DFT results

Within GGA-PBEsol, SnSiO4 in P-421m is found to have an average volume per atom of 10 A^3/atom.

ordered Sc0.5Al0.5N in #187 (+4.5% shear deformation between [1-100] and [0001]) was studied in DFT-LDA, where its average nearest-neighbor distance equals 2.017 angstrom, its min. Sc–1NN distance equals 2.017 angstrom and its largest Sc–ligand distance in the first coordination shell equals 2.152 angstrom.

Within GGA-PBE, Cd2MgTe3 in #156 (remark: doubtful) is found to have a static ε_r of 11.

Ge5Si7 in P3m1 (-1% uniaxial strain along [1-100]) was studied in GGA-PBEsol, where its E_strain equals 0.973 meV per atom and its uniaxial normal stress (compression negative) equals -1.302 GPa.

Within GGA-PBE, AlNbHfC in #164 is found to have an electronic DOS in a window of about ±0.4 eV centered on the Fermi energy of 0.347 states/eV per atom.

Within GFN1-xTB (tight binding), CuPt-ordered InP0.5As0.5 is found to have a lowest q = 0 optical phonon frequency ν_opt (minus sign if imaginary) of 28.89 cm^-1.

ordered Sn0.125Ge0.875 in #25 was studied in GGA-PBEsol, where its electronic DOS in a window of about ±0.2 eV centered on the Fermi energy equals 0.034 states/eV per atom.

Within HSE06@PBE, AlGaInN3 in #156 (uniaxial [0001] strain of +1.2%) is found to have a calculated energy gap of 1.8 eV.

MoVNbO8 in #8 (+2% axial strain along [001] at fixed cross-section) was studied in GGA-PBEsol, where its direction-averaged hole mass m_h (harmonic mean) equals 2.171 m_e, its E_strain equals 1.590 meV per atom and its uniaxial normal stress (compression negative) equals 2.356 GPa.

Within MACE-MPA-0 (machine-learned potential), fergusonite lanthanum orthoniobate in #15 (ε_biax = +1% in the (010) plane) is found to have an E_strain of 1.929 meV per atom and an average in-plane normal stress (+ tensile, − compressive) of 2.109 GPa.

Within PET-OMat-S (machine-learned potential), CaTiCo10 in P6/mmm is found to have an average volume per atom of 13 A^3/atom.

Within GGA-PBE, Pt2GeSi in P21/m is found to have an average volume per atom of 16 A^3/atom.

Within PBE+D3(BJ), B4N3Sb in #44 is found to have a ρ of 3.198 g/cm3, an average nearest-neighbor distance of 1.493 angstrom, an a of 2.648 angstrom, a lattice parameter b of 12.89 angstrom, a lattice parameter c of 6.298 angstrom and an average Sb-site bond length (3 nearest neighbors) of 2.320 angstrom.

HfGeSi2O8 in I-4m2 was studied in GGA-PBE (remark: doubtful: it includes the strain energy of another functional's geometry), where its ΔH_f equals -2.5 eV/atom.

ordered Hf0.5Zr0.5O2 in #115 (ε_biax = +0.8% in the (110) plane) was studied in GGA-PBEsol, where its E_strain equals 1.621 meV per atom and its average in-plane normal stress (+ tensile, − compressive) equals 3.312 GPa.

Within PBE+D3(BJ), TiSn3S4Se4 in #156 (remark: doubtful: differences from other cells or methods may come from unequal k-meshes, smearings or other settings) is found to have a lowest q = 0 optical phonon frequency ν_opt (minus sign if imaginary) of 18.58 cm^-1.

germanium(IV) oxide in #20 was studied in r²SCAN, where its average volume per atom equals 16 A^3/atom. As measured, GeO2 (P42/mnm) has a volume of 9.23 Å³/atom (diffraction).

Within GGA-PBE, Nb2Na2O3S3 in #146 is found to have an average volume per atom of 17 A^3/atom.

defect chalcopyrite zinc indium telluride (external pressure of 6 GPa) was studied in PET-OMat-S (machine-learned potential), where its lowest q = 0 optical phonon frequency ν_opt (minus sign if imaginary) equals 42.68 cm^-1.

Within GGA-PBEsol, Al4In3P3As4 in #160 (external pressure of 4.5 GPa) is found to have an average volume per atom of 23 A^3/atom.

ordered ZnS0.75Se0.25 in #6 was studied in r²SCAN, where its direction-averaged hole mass m_h (harmonic mean) equals 0.451 m_e.

Within rigid-ion Morse (force field), TiSiO4 in Ima2 (remark: without LO-TO splitting) is found to have a highest optical phonon frequency at Γ of 1017 cm^-1.

Within GGA-PBE, NbRuO4 in #65 (+4.5% shear deformation between [100] and [001]) is found to have a magnetic moment of 0.2 μ_B/atom.

calcium boride in #221 was studied in GGA-PBEsol, where its lowest q = 0 optical phonon frequency ν_opt (minus sign if imaginary) equals 122.2 cm^-1.

CaLi4N2 in #141 was studied in PBE+D3(BJ), where its average volume per atom equals 13 A^3/atom.

layered perovskite Ti3La2Li2O10 (external pressure of 4 GPa) was studied in PET-OMAD-S+D3(BJ) (machine-learned potential), where its average volume per atom equals 11 A^3/atom.

Within PET-OMat-S (machine-learned potential), Pb6S3SeTe2 in #156 (remark: doubtful: it relaxed to a cell whose proportions differ from the given one's by over 8%) is found to have an average volume per atom of 38 A^3/atom.

Within PET-OMAD-S (machine-learned potential), c-zirconium(IV) oxide (external pressure of 12 GPa) is found to have a lowest q = 0 optical phonon frequency ν_opt (minus sign if imaginary) of 286.2 cm^-1.

Within GGA-PBEsol, In7P6As in #160 is found to have an average volume per atom of 26 A^3/atom.

Within GGA-PBEsol, a 2D form of WSeTe (biaxially strained in plane by +1.2%) (remark: doubtful) is found to have an EA of 4.0 eV.

Within GGA-PBE, Al3AuCo in #156 (uniaxial [0001] strain of -1%) is found to have an electronic DOS in a window of about ±0.2 eV centered on the Fermi energy of 0.234 states/eV per atom.

Within GGA-PBEsol, ordered Si0.5Ge0.5 in #160 (under biaxial strain of +1% in the (11-20) plane, other dimensions fixed) is found to have a direction-averaged hole mass m_h (harmonic mean) of 0.115 m_e, an E_strain of 2.642 meV per atom and an average in-plane normal stress (+ tensile, − compressive) of 1.944 GPa.